| Formula | Symmetry | Case | experiment | Functional | Result |
|---|---|---|---|---|---|
| BaAlZn2Ga2 | P-3m1, no. 164 | - | - | r2SCAN meta-GGA | heat of formation -0.24 eV/atom |
| vanadium pentoxide (V2O5) | P-1, no. 2 | at 3 GPa | V2O5 (Pmmn) at ambient pressure: optical gap 2.31 eV (powder, diffuse reflectance) | HSE06 hybrid DFT | computed band gap 3.36 eV |